DFT results

Ba2SrMg2P4 [C2/m]
functional: PBEsol
average volume per atom: 25.6 Å3/atom

Li2KI3 [P-4m2], pressure: 4 GPa
functional: BEEF-vdW
calculated bandgap: 4.14 eV

bcc SF6 [Im-3m], at 4 GPa
functional: r2SCAN+D3(BJ)
lowest zone-centre optic mode frequency (negative when imaginary): -76.04 1/cm

rutile SnO2 [P42/mnm], -4.5% uniaxial strain along [110]
functional: PBEsol
lowest zone-centre optic mode frequency (negative when imaginary): 60.87 1/cm
mean phonon thermal conductivity κph at a temperature of 300 K: 29.39 W/m-K
lattice thermal conductivity perpendicular to the c axis at room temperature: 26.21 W/m-K
lattice thermal conductivity κL along c at room temperature: 35.75 W/m-K
average κL at room temperature (isotopically pure): 30.52 W/m-K
lab value: unstrained SnO2 (P42/mnm): thermal conductivity = 30.3 W/(m K) (ceramic, 311 K, 98% SnO2, bulk density 6.62 g/cm3), thermal conductivity = 98 W/(m K) (along c, 300 K); unstrained SnO2 (rutile, P42/mnm): thermal conductivity = 55 W/(m K) (in the basal plane)